First-principles data

ordered Hf0.5Ti0.5Se2 [C2/m], two-dimensional (2D) nanosheet, 2 layers thick by DFT-LDA → work function 5.60 eV
CaZn5 [P6/mmm], Al substituting for Zn (6-fold site), 3.33% Al by DFT (PBE) (remark: doubtful) → N(E) within ~0.4 eV of EF 0.320 states/eV per atom
ordered In0.5Ga0.5AlS3 [Cm] by DFT (PBE) (remark: doubtful) → CBM effective mass 0.54 m₀
Bi2Sb2SeTe5 [Cm] by DFT (PBEsol) → G_Hill 22.33 GPa, aggregate Young's modulus Y (VRH) 55.53 GPa
Fe2CoNi2 [I4/mmm] by EAM (force field) → bulk modulus 150 GPa
NbO4Ti (100) [I-4m2], 7.9 Å thick film by DFT (PBE) → E_surf 0.56 J/m²
ordered Sc0.75In0.25N [I4/mmm], substitutional Ti impurity at the Sc site (Ti_{Sc}) (site 2 of 2), 1/12 substitution by DFT (PBEsol) → unit-cell parameter a 4.499 Å, c 9.026 Å, ⟨dNN⟩ (dopant site, 6-fold coordination) 2.150 Å, relative change in mean atomic volume -1.250 %
YScN2 [P4/mmm] by SevenNet-l3i5 (machine-learned potential) → G_Hill 116.6 GPa, aggregate Young's modulus Y (VRH) 286.4 GPa, stiffness matrix element C11 331.9 GPa, stiffness matrix element C12 90.14 GPa, stiffness matrix element C13 101.3 GPa, stiffness matrix element C33 331.6 GPa
CoNiSi2 (010) [Pmc21], 23.0 Å thick film by DFT (PBE) → work function 3.89 eV
MgO6Zn5 [P-3m1] by DFT (PBE) → unit-cell parameter a 3.055 Å, c 14.94 Å
N3NbTa2 [P-6], neutral Ta vacancy defect (Vac_{Ta}) (6-fold site), supercell of 36 atoms by DFT-LDA → mean outward NN displacement Δr around the defect 0.070 Å, largest displacement of a host atom 0.105 Å
CdGaInO4 [R3m] by MACE-MPA-0+D3(BJ) (machine-learned potential) → atomic volume 13.1 Å³ per atom
ordered W0.25Mo0.75 (110) [P4/mmm], 9.0 Å thick film by revPBE → N(E) within ~0.2 eV of EF 0.912 states/eV per atom
KLaHf2O6 [I-42m], (100) surface, 5.7 Å film by DFT (PBEsol) → EA 1.56 eV
Cd6Te3S2Se [Cm] by vdW-DF → hole eff. mass (directional harmonic avg.) 0.149 m₀, ΔE_mix vs. Cm Cd6S5Se and Cm Cd6Te5Se 17.34 meV/atom
hexagonal PRuZr, substitutional As impurity at the P site (As_{P}) (next to 3 Ru and 6 Zr), dopant: As, 11.1% by r2SCAN meta-GGA → N(E) within ~0.4 eV of EF 0.480 states/eV per atom
2H graphite (C), two-dimensional (2D) nanosheet, 2 layers thick by DFT-LDA (remark: doubtful) → work function 4.52 eV; vs measured: C (graphene, P63/mmc): work function 4.5 eV (monolayer, UPS)
polar orthorhombic O2Zr (100), 5.3 Å thick film by DFT (PBE) → theoretical bandgap 3.78 eV; vs measured: O2Zr (phase not stated): band gap 5.8 eV (gate oxide)
ordered Ge0.25Si0.75O2 [C2] by DFT (PBEsol) → unit-cell parameter a 7.109 Å, b 7.102 Å, c 7.003 Å, calculated density 2.676 g/cm³, nearest-neighbor distance averaged over all atoms 1.634 Å, average distance from Ge to its 4 nearest neighbors 1.742 Å
AsClK2Na2 [Pmn21] by WC → formation energy per atom -0.95 eV/atom
ordered Ge0.5Si2.5N4 [I-4], substitutional Ga impurity at the Si site (Ga_{Si}) (site 2 of 2), 1/10 substitution by MACE-MPA-0 (machine-learned potential) → energy of substitution 2.21 eV
PdNiSi2 [Pmn21], Ag substituting for Pd, 1 in 8 by PET-OMat-S (machine-learned potential) → energy of substitution 2.09 eV
CoNbO4 [C2/m] by PBEsol+U → theoretical min. direct gap 2.038 eV
Fe2KS3 (110) [Cmcm], 20.0 Å thick film by r2SCAN meta-GGA (remark: doubtful) → E_surf 0.18 J/m²